First-principles data

TiAgAl3 in P3m1, trigonal by LAK → D(E) averaged from about 0.2 eV below to about 0.2 eV above EF 0.562 states/eV per atom
ZrW2MoSe3S5 in Pm, monoclinic, under uniaxial strain of +1% in the [100] direction by r2SCAN+D3(BJ) → cell length a 5.811 angstrom, unit-cell parameter b 3.286 angstrom, length of lattice vector c 12.60 angstrom, theoretical density 6.574 g cm⁻³, mean NN distance 2.458 angstrom, min. Zr–1NN distance 2.482 angstrom
UCr4C4 in I4/m, tetragonal by mBEEF → D(E) averaged from about 0.2 eV below to about 0.2 eV above EF 0.956 states/eV per atom
LaMgPS in R-3m by PET-MAD-S 1.6 (machine-learned potential) → volume per atom 24.8 Å^3/atom
CdGa2S2Se2 in P1, triclinic by HSE06 → ΘD (elastic) 249.8 K
Sr2AuO2I in R-3m, rhombohedral by PBEsol → incompressibility 49 GPa
InBAs2 in P3m1, trigonal by HSE06 → D(E) averaged from about 0.2 eV below to about 0.2 eV above EF 0.052 states/eV per atom
Fe2Se3 in R-3, on the lattice of Fe2S3 by HSE06 → computed energy gap 0.00 eV
V3Ag2 in I4/mmm, tetragonal by r²SCAN → C33 154.9 GPa, C44 56.11 GPa, Hill-averaged Poisson ratio 0.349, polycrystalline longitudinal sound velocity 5.024 km/s, polycrystalline shear wave velocity 2.421 km/s, ΘD (elastic) 329.5 K
36H-SiC in P3m1, +1% biaxial strain in the (0001) plane by PBEsol (remark: without LO-TO splitting) → highest-frequency Γ mode without LO–TO splitting 939 cm-1; vs lab value: unstrained SiC (3-layer polytype, F-43m): highest zone-centre phonon = 795 cm⁻¹ (Raman)
AgSbO in Pnma, orthorhombic by PBEsol → incompressibility 53 GPa
Y3ScIn4O12 in Pm by r²SCAN → reciprocal of the direction-averaged inverse hole effective mass 1.391 m_e